Calculated properties

## HgSnTi2 [No. 47], (110) surface plane, thickness t = 4.8 Å
PBE results
near-Fermi-level density of states (DOS, window half-width ≈ 0.2 eV): 1.218 states/eV per atom

## Si4H, sheet, with Cl for the outermost H
PBEsol results
mean NN distance: 2.236 Å
thickness d from the bottommost to the topmost atom: 14.39 Å
shortest interatomic distance between a substituted site and the remainder of the film: 2.069 Å

## Al2AsP [No. 115], neutral H interstitial defect, supercell size: 32 atoms
AM05 results
computed largest gap near EF: 0.887 eV
computed HOMO-LUMO energy gap ΔEHL: 0.000 eV

## AgAs4Co [No. 166], As-site Ge (10-fold site), doped with 6.25% germanium
PBE results
near-Fermi-level density of states (DOS, window half-width ≈ 0.4 eV): 0.474 states/eV per atom

## BiCuOSe [No. 129], (100) surface plane, thickness t = 5.9 Å
MACE-MPA-0+D3(BJ) (machine-learned potential) results
surface energy σ: 0.80 J/m²

## rock-salt PbSe [Fm-3m], (001) surface, 12.2 Å film
SCAN results
EA: 3.43 eV
observed: PbSe (Fm-3m): electron affinity 4.2 eV

## Ga2In2PSb3 [No. 160]
SevenNet-l3i5 (machine-learned potential) results
remark: doubtful: the cell and its end members may not have kept one structure
mixing energy relative to InGaP2 and InGaSb2 in the R3m structure: 8.256 meV/atom

## O4PY, (100) film, ~10 Å thick, outermost O replaced by S
r2SCAN results
EA: 2.46 eV

## Nb2O15Sr5Ta2 [No. 164]
PBEsol results
elastic modulus C33: 199.5 GPa
elastic modulus C44: 31.30 GPa
highest Γ-point phonon frequency of the simulation cell: 882.6 cm^-1

## Cl2Mg [No. 136], neutral Mg interstitial, 24-atom simulation cell, -1% equibiaxial strain parallel to (001)
PW91 results
computed largest gap near EF: 2.268 eV
computed HOMO-LUMO energy gap ΔEHL: 1.856 eV
observed: undoped Cl2Mg (R-3m): band gap 7.5 eV (estimated from Cl K X-ray emission and absorption spectra)

## CdMgSTe [No. 160], (11-20) surface plane, thickness t = 8.6 Å
LDA results
computed minimum direct energy gap: 1.917 eV

## weberite-type AlF7Na2Ni
PBEsol results
maximum atom-resolved spin moment: 1.649 Bohr magnetons
observed: AlF7Na2Ni (phase not stated): ordered moment 1.1 μB (for Ni, 4.2 K, neutron diffraction)

## Pb2SSe [R-3m], neutral S-on-Se antisite, under +1.5% of biaxial strain in the (0001) plane ({111} on the underlying cubic axes), 28-atom cell, from the pure elements
PW91 results
remark: doubtful: it includes the strain energy of another functional's geometry
E_form: -0.13 eV

## CoP2 [P21/c], (010) surface, 5.5 Å film
r²SCAN+rVV10 results
computed minimum direct energy gap: 0.660 eV
observed: bulk CoP2 (P21/c): band gap 0.34 eV (powder, temperature dependence of resistivity)

## InAl2P3 [Pmm2]
PBE0 results
computed largest gap near EF: 2.913 eV
computed HOMO-LUMO energy gap ΔEHL: 2.913 eV

## AuInSeTe [No. 160], (11-20) surface plane, thickness t = 4.5 Å
PBE results
mean NN distance: 2.607 Å
film thickness measured between the outermost atomic centers: 3.443 Å
closest atom–atom distance: 2.586 Å

## AlAs3Ga2MgMn6 [No. 187]
LAK results
near-Fermi-level density of states (DOS, window half-width ≈ 0.4 eV): 0.482 states/eV per atom
spin polarization near the Fermi level: -11.18 %
maximum atom-resolved spin moment: 2.708 Bohr magnetons

## 2H-S2Sn [No. 164], sheet, thickness of 2 layers
revPBE+D3(BJ) results
remark: doubtful: differences from other cells or methods may come from unequal k-meshes, smearings or other settings
electron effective mass m*: 0.40 m_0

## RbGeCl3 [P21/m]
PBEsol results
electron effective mass m*: 0.99 m_0

## antifluorite K2PtCl6 [Fm-3m], (110) surface, 6.9 Å film
PBE0@PBE results
ionisation energy: 8.50 eV

## SSe3W2 [No. 8], sheet, thickness of 2 layers
SevenNet-0+D3(BJ) (machine-learned potential) results
cleaving energy: 0.54 J/m²

## GeSeSnTe [No. 1]
PBE results
volumetric mass density: 5.648 g/cm^3
mean NN distance: 2.754 Å
lattice parameter a: 6.174 Å
cell parameter along the b axis: 6.184 Å
cell length c: 7.418 Å
mean Te–neighbor distance (6 nearest neighbors): 3.121 Å

## Cs2SnI6 [Fm-3m]
PET-OMat-S (machine-learned potential) results
volume per atom: 48.7 Å³/atom
observed: volume 43.67 Å³/atom (293 K, diffraction)

## Cu4SbAs [P4mm], Ga substituting for As, 1 in 4
PBE results
lattice parameter a: 3.921 Å
cell length c: 6.081 Å
mean distance between the dopant and its 9 nearest neighbours: 2.678 Å
relative change in volume per atom: -0.309 %

## Ni [Fm-3m], (111) surface, 4.0 Å film
AM05 results
magnetic moment per atom: 0.68 Bohr magnetons per atom

## beta-Ge3N4 [No. 176], (0001) surface plane, thickness t = 7.7 Å
PW91 results
remark: doubtful: it includes the strain energy of another functional's geometry
surface energy σ: 2.00 J/m²

## GaAl2P3 [P3m1]
PBEsol results
lattice parameter a: 3.860 Å
cell length c: 9.452 Å

## Ga2TeSe [Cm], sheet, 2 layers
PBE+D3(BJ) results
electron effective mass m*: 0.26 m_0

## B2CoNi [No. 38], (010) surface plane, thickness t = 8.6 Å
PBE results
remark: doubtful: it includes the strain energy of another functional's geometry
surface energy σ: 2.81 J/m²

## CSi2 [No. 227]
PBEsol results
volume per atom: 10.9 Å³/atom

## AsW [No. 109], (110) surface plane, thickness t = 4.7 Å
LDA results
vacuum work function: 4.93 eV

## delafossite PdCoO2 [R-3m], (11-20) surface, 4.2 Å film
PBE results
vacuum work function: 4.54 eV
observed: PdCoO2 (R-3m): work function 7.8 eV (single crystal, (0001) face, scanning tunnelling microscopy)